Calculated properties

GaB₅N₄P₂ [P6̄m2] | GW (G0W0 from HSE06) | computed E_gap 1.6 eV
TaCoAgAl [F4̄3m] | r2SCAN meta-GGA | enthalpy of formation 0.1 eV per atom
LiLuPdGe [F-43m] | r2SCAN meta-GGA | lowest zone-center optical phonon frequency (negative if imaginary) 141.2 cm⁻¹
LiSbO₂ [P4/nmm] | rev-vdW-DF2 | enthalpy of formation -1.6 eV per atom
Ba₂Cu₂AsSbF₂ [P4mm] | GGA-PBEsol | enthalpy of formation -1.7 eV per atom
Ti₃CrSi₄ [R3̄m] | SCAN+rVV10 | computed E_gap 0.0 eV
SrCaBi₄O₈ [Cm] | SCAN+rVV10 | computed E_gap 2.8 eV
monoclinic KO₃Cl [P2₁/m] | vdW-DF2 | V/N 18 Å^3/atom; vs experiment: volume = 17.05 Å³/atom (diffraction)
Ag₄Cl₂IBr [I4̄] | ωB97X | computed lowest direct bandgap 6.890 eV
ZnTiF₆ [Fm3̄m] | GW (G0W0 from r2SCAN) (remark: doubtful: the step to a band edge, which was taken from another method's bands, may not hold here) | computed E_gap 8.6 eV
Hf₂Ni₂AlAs [I4̄2d], -1% strain applied along the [001] axis | GGA-PBEsol | V/N 16 Å^3/atom
LiLuNiPb [F-43m] | PET-OMat-S (machine-learned potential) | incompressibility 78 GPa
Ba₂LuBiO₆ [C2/m] | DFT-LDA (remark: doubtful: it includes the strain energy of another functional's geometry) | structural energy difference relative to the R3̄ form 0.01 meV/atom
PtNiGeSi [P4mm] | r2SCAN meta-GGA | V/N 14 Å^3/atom
Ca₂Ti₂SnO₈ [C2/m], -3% strain applied along the [001] axis | GGA-PBEsol | strain energy per atom 6.657 meV/atom | uniaxial stress (tension positive) -5.420 GPa
CaNiCl₆ [R3̄] | GGA-PBEsol | incompressibility 32 GPa
SrMgSb [I4/mmm] | HSE06 hybrid DFT | computed E_gap 0.0 eV
In2GaPAs2 [Imm2] | r2SCAN meta-GGA (remark: without LO-TO splitting) | maximum zone-center phonon frequency (no LO-TO splitting) 324 cm⁻¹
MnPt₉Au₂ [P4/mmm] | GGA-PBEsol | ρ 20.15 g/cm3 | ⟨dNN⟩ 2.744 Å | a-axis length 3.918 Å | cell parameter along the c axis 11.84 Å | average distance from the Pt site to its 12 nearest neighbors 2.777 Å
ordered Sn₀.₆Si₀.₄ [Imma] | AM05 | enthalpy of formation 0.1 eV per atom
MoPO₄ [Cmcm], external pressure of 15 GPa | HSE06 hybrid DFT (remark: not the ground state) | net spin moment 0.5 μ_B/atom
CrBiTe₂ [R3̄m] | r2SCAN meta-GGA | enthalpy of formation -0.2 eV per atom
Pt₂S₂SeTe [P2₁/m], external pressure of 1 GPa | rev-vdW-DF2 | near-Fermi-level density of states (DOS, window half-width ≈ 0.4 eV) 0.294 states/eV per atom
Sc₂CoAl [P4/mmm] | DFT-LDA | near-Fermi-level density of states (DOS, window half-width ≈ 0.2 eV) 0.684 states/eV per atom | ⟨vF⟩ 3.482 10⁵ m/s | isotropic shear modulus μ (Hill approximation) 42.80 GPa | Young's modulus (Voigt–Reuss–Hill average) 112.9 GPa | elastic stiffness c11 152.2 GPa | elastic stiffness c12 92.53 GPa
Ni₇Ag [Fm3̄m] | r2SCAN meta-GGA | net spin moment 0.6 μ_B/atom
VMnIrNi [Pmmm] | PET-OMat-S (machine-learned potential) | enthalpy of formation -0.3 eV per atom
LaCr₁₂ [I4/mmm] | r2SCAN meta-GGA | V/N 13 Å^3/atom
K₄InBrCl₄ [Cm], (001) in-plane biaxial strain of +1.2% | r2SCAN meta-GGA | directional harmonic mean hole mass ⟨1/mh*⟩⁻¹ 1.022 m_e | strain energy per atom 0.773 meV/atom | average in-plane stress (tensile positive) 0.404 GPa
Zn₂PN₃ [Cmce] | PET-OMAD-S (machine-learned potential) | enthalpy of formation -0.1 eV per atom
C₄H₆N₂Te₃ [P2₁/c] | DFT-LDA | conduction-band effective mass 2.56 m_e
MgCdTeSe [P4/mmm] | HSE06 hybrid DFT (remark: doubtful: it includes the strain energy of another functional's geometry) | enthalpy of formation -0.8 eV per atom
Sn₃SeTe₂ [P3̄m1], +0.5% strain applied along the [0001] axis | GGA-PBEsol | lowest zone-center optical phonon frequency (negative if imaginary) 28.51 cm⁻¹